Simulation summary

* post-perovskite NaCoF₃: DFT-PBEsol cell volume per atom 11.2 Å3/atom [measured: NaCoF3 (Pnma): volume 11.83 Å³/atom (293 K, diffraction)]
* Ba₂CuAuAs₂ in C2/m: DFT-PBEsol cell volume per atom 25.7 Å3/atom
* magnesium boron nitride in P6₃/m: PET-OMat-S (machine-learned potential) cell volume per atom 10.3 Å3/atom [measured: Mg3BN3 (P63/mmc): volume 12.46 Å³/atom (diffraction)]
* Sr₆Te₄SSe in C2/m: DFT-r2SCAN cell volume per atom 34.9 Å3/atom
* Ba7CaPb16 in Pm: PET-MAD-S 1.6 (machine-learned potential) cell volume per atom 37.4 Å3/atom
* Ti₅MnPt₆ in Immm: SevenNet-0 (machine-learned potential) cell volume per atom 15.6 Å3/atom
* Fe₁₃CoIr₂ in P4/mmm: DFT-HSE06 cell volume per atom 12.5 Å3/atom
* TaNbWMo3 in P21/m: DFT-PBEsol cell volume per atom 16.0 Å3/atom
* MgCu2Se2 in R-3m: r2SCAN+D3(BJ)-ATM cell volume per atom 17.7 Å3/atom
* rock-salt AgF in Fm-3m: DFT-PBEsol cell volume per atom 14.6 Å3/atom [measured: volume 14.89 Å³/atom (diffraction)]
* MgZrN₂ in I4₁/amd: DFT-HSE06 cell volume per atom 11.3 Å3/atom
* RuBiO₄ in P2₁/c: DFT-r2SCAN cell volume per atom 12.4 Å3/atom
* RbInPo in Cmcm: PET-MAD-S 1.6 (machine-learned potential) cell volume per atom 41.6 Å3/atom
* Ba₂CuSi₃ in Fmmm: DFT-r2SCAN cell volume per atom 25.3 Å3/atom
* AgCo₄MnTe₂Se₆ in R3m: DFT-PBEsol cell volume per atom 19.0 Å3/atom
* silver(II) triflate in P1̄: rVV10 cell volume per atom 13.8 Å3/atom [measured: volume 13.86 Å³/atom (293 K, diffraction)]
* IrCoZn₆ in Pmm2: MACE-MPA-0 (machine-learned potential) cell volume per atom 13.6 Å3/atom
* ZrPd₂In in P4/mmm: PET-MAD-S 1.6 (machine-learned potential) cell volume per atom 18.5 Å3/atom
* La₃ZnIn₂ in P3̄m1: DFT-PBEsol cell volume per atom 28.3 Å3/atom
* Hf3Ta3W2C8 in P2/m: DFT-HSE06 cell volume per atom 11.2 Å3/atom
* Zr₃Fe₂Cu in P4/mmm: N12 cell volume per atom 16.0 Å3/atom
* TaFeB4 in P6/mmm: PET-OMat-S (machine-learned potential) cell volume per atom 8.1 Å3/atom
* Ag₂RhCl₆ in R3̄: rVV10 cell volume per atom 22.6 Å3/atom
* germanium disulfide in Fdd2: DFT-r2SCAN (remark: doubtful: it relaxed to a cell whose proportions differ from the given one's by over 8%) cell volume per atom 27.9 Å3/atom [measured: volume 24.82 Å³/atom (diffraction)]
* Li₃Ba₂NbN₄ in C2/c: PET-OMAD-S (machine-learned potential) cell volume per atom 15.1 Å3/atom
* CaFeCoC₂ in I4̄m2: DFT-r2SCAN cell volume per atom 11.5 Å3/atom
* Rh₂Ni₃ in R3̄m: DFT-PBEsol cell volume per atom 11.9 Å3/atom
* ordered LaZnAl₀.₅In₀.₅ in Cm: MACE-MPA-0 (machine-learned potential) cell volume per atom 24.6 Å3/atom
* Zr₄Pd₄In₂BiSb in I4̄: DFT-PBEsol cell volume per atom 21.2 Å3/atom
* CdMg₄ZnTe₆ in Cm: SevenNet-l3i5+D3(BJ) (machine-learned potential) cell volume per atom 32.6 Å3/atom
* Ni5In3 in Cmmm: PET-OMat-S (machine-learned potential) cell volume per atom 14.3 Å3/atom
* In₂STe₂ in Imm2: DFT-HSE06 cell volume per atom 34.4 Å3/atom